Computed values

compound	symmetry	system	method	result
ZnIn2Se2S2	C2	-	vdW-DF-cx	formation energy from the elements -0.59 eV atom⁻¹
Li₂AuSn	F-43m	-	DFT (r2SCAN)	crystal density 8.05 g/cc; decomposition energy ΔEd (compound minus competing phases) -56 meV atom⁻¹; cohesive energy 3.01 eV atom⁻¹; DOS(EF) 0.24 per eV per atom
CsZrAu₄	P6/mmm	-	DFT (r2SCAN)	mean atomic volume 26.9 Å³/atom
RuGaAl	P4/nmm	-	DFT (r2SCAN)	vF (rms) 2.85 10⁵ m/s
LiMgPtSn	F-43m	-	DFT (r2SCAN)	line resistivity at 8 nm linewidth and 300 K (square cross-section, r2SCAN) 22.0 μΩ·cm
MgCu₂Al	P3m1	pH: 7	a Pourbaix diagram (r²SCAN, with tabulated energies of ions and oxides)	energy above the Pourbaix hull at pH = 7 and E = 1.23 V 4.19 eV atom⁻¹; fraction of non-O, non-H atoms dissolved or released as gas at pH 7 and 1.23 V 25 %; volume of oxygen-bearing solid decomposition products relative to the original volume at 1.23 V and pH 7 1.6
Li₄H	R-3m	-	DFT (r2SCAN)	formation energy from the elements -0.14 eV atom⁻¹
Y₃Ir₄Zn₇	Immm	-	DFT (r2SCAN)	net spin moment 0.00 μB per atom
Mg₂CoCuAl₄	Amm2	-	DFT (r2SCAN)	mean atomic volume 15.8 Å³/atom
BiMnSe2I	C2/m	-	r²SCAN+rVV10	net spin moment 0.00 μB per atom
PdGe2	Pnnm	wavelength: 633, thickness: 10	PBEsol, for the best-conducting or the mean polarisation	lowest plasmon energy for the most conductive or the average polarisation 16.56 eV
LuCu₂Si₂	I4/mmm	-	DFT (PBEsol)	resistivity of a square wire of width 8 nm at 300 K 30.9 μΩ·cm